Simulation summary

## Ga₃Al₃P₅As in P1, neutral V_P (site 2 of 5), 24-atom simulation cell, with respect to the elemental phases
MS2 results
remark: doubtful: it includes the strain energy of another functional's geometry
ΔEf: 3.68 eV

## PbSiGe₂ in Pmn2₁, neutral Pb_Si, 32-atom simulation cell, with respect to the elemental phases
r²SCAN results
ΔEf: 0.51 eV

## NiAl in P213
GGA-PBEsol results
remark: doubtful: it includes the strain energy of another functional's geometry
ΔEf: -0.63 eV atom⁻¹
experiment: NiAl (Pm-3m): formation enthalpy = -132.6 kJ/mol (solution calorimetry)

## ScSb₃Se₂Te₄ in Pm, sheet, 1 monolayer
PBE+D3(BJ) results
remark: doubtful
EA: 4.41 eV

## ZrTe₂ in P3̄m1, sheet, 2L
rSCAN results
DOS within ~0.2 eV of EF: 0.268 states/eV per atom

## RhCo in R-3m
GGA-PBE results
DOS within ~0.2 eV of EF: 1.476 states/eV per atom
average electron speed at the Fermi level: 3.454 10⁵ m/s
spin polarisation near the Fermi level: -31.55 %
largest on-site spin moment: 1.906 μ_B

## ordered Bi₂Te₀.₅S₂.₅, sheet
PBE0@PBE results
EA: 4.83 eV

## NbWTi₂O₈ in Cm
PET-MAD-S 1.6 (machine-learned potential) results
remark: doubtful: the cell and its end members may not have kept one structure
energy of mixing ΔE_mix (reference states: WTiO₄ and NbTiO₄, both in space group Cm): -12.91 meV/atom

## CdSn₅O₆ in Pmm2, sheet, 1 monolayer
rVV10 results
cleavage energy: 0.52 J m⁻²

## Ni, Zn_Ni, site fraction 1/27
WC results
DOS within ~0.4 eV of EF: 1.499 states/eV per atom
spin polarisation near the Fermi level: -67.94 %
net spin magnetization integrated over the cell: 16.14 μ_B
largest on-site spin moment: 0.707 μ_B

## Ti3SeS2 in Cm, Hf substituting for Ti (next to 3 S and 3 Se), 1 in 18
GGA-PBEsol results
DOS within ~0.4 eV of EF: 0.321 states/eV per atom

## Nb₂Mo₃, (100) film, parent-cubic {211} orientation, with a thickness of about 13 Å
GGA-PBE results
WF: 3.98 eV

## Sn2Ge2TeSe7, sheet
r2SCAN+D3(BJ) results
remark: doubtful
valence band maximum below the vacuum level: 5.89 eV

## Rh₃Al(0001) in P6₃/mmc, 4.3 Å thick film
GGA-PBEsol results
remark: doubtful
DOS within ~0.2 eV of EF: 1.692 states/eV per atom

## Sc₂InN₃ in P3̄m1, Cd_In, site fraction 1/6
SevenNet-l3i5 (machine-learned potential) results
ΔE_sub: 0.83 eV

## ordered AlSe₀.₅S₀.₅ in P6₃mc, sheet, 3L
PBEsol+D3(BJ) results
cleavage energy: 0.43 J m⁻²